{"compound": "RbKCaH4", "space_group": "I4mm", "system": "(100) surface, 8.8 Å film", "method": "DFT (LDA)", "conduction band minimum below the vacuum level [eV]": 1.1}
{"compound": "cubic FeCrSi", "space_group": "F-43m", "system": "(110) surface plane, 5.6 Å film", "method": "DFT-r2SCAN", "remark": "doubtful", "surface energy per unit area [J/m2]": 2.4}
{"compound": "triclinic Hg4ScY", "space_group": "P-1", "method": "GAM", "remark": "doubtful: the cells may differ in a second way, such as a distortion that only some of them made, so their differences needn't come from the stated change", "density of states N(E) averaged over approximately E_F ± 0.4 eV [states/eV per atom]": 0.750}
{"compound": "wolframite-type scandium niobate", "space_group": "P2/c", "system": "substitutional Ga impurity at the Sc site, 1 in 4", "method": "r2SCAN0", "calculated maximum gap around the Fermi energy [eV]": 6.180, "calculated ε(lowest unoccupied) − ε(highest occupied) [eV]": 6.180, "experimental value": "undoped ScNbO4 (monoclinic wolframite-type, P2/c): band gap = 4.8 eV (powder, UV-vis diffuse reflectance)"}
{"compound": "cubic SnNiPdTi", "space_group": "F-43m", "system": "(110) surface plane, 8.8 Å film", "method": "DFT-PBEsol", "calculated band gap [eV]": 0.0}
{"compound": "orthorhombic BaAsF", "space_group": "Cmcm", "system": "(001) surface plane, 8.7 Å film", "method": "vdW-DF", "remark": "doubtful: it includes the strain energy of another functional's geometry", "surface energy per unit area [J/m2]": 0.5}
{"compound": "orthorhombic Ni4SrP2", "space_group": "Cmmm", "system": "(110) surface plane, 14.9 Å film", "method": "SG4", "workfunction [eV]": 4.4}
{"compound": "Hf4NbN5", "space_group": "I4/m", "system": "(001) surface, 4.5 Å film", "method": "SevenNet-l3i5 (machine-learned potential)", "surface energy per unit area [J/m2]": 1.4}